Computed values

[DFT-PBEsol] BiSbTe3, 2D sheet: ionization energy = 5.1 eV
[DFT (LDA)] ordered GeS0.5Se0.5 (P21/m, No. 11), 2D sheet, 1L: ionization energy = 4.9 eV; vs experiment: GeS0.5Se0.5 (alloy, Pnma): ionisation energy 5.6 eV (XPS)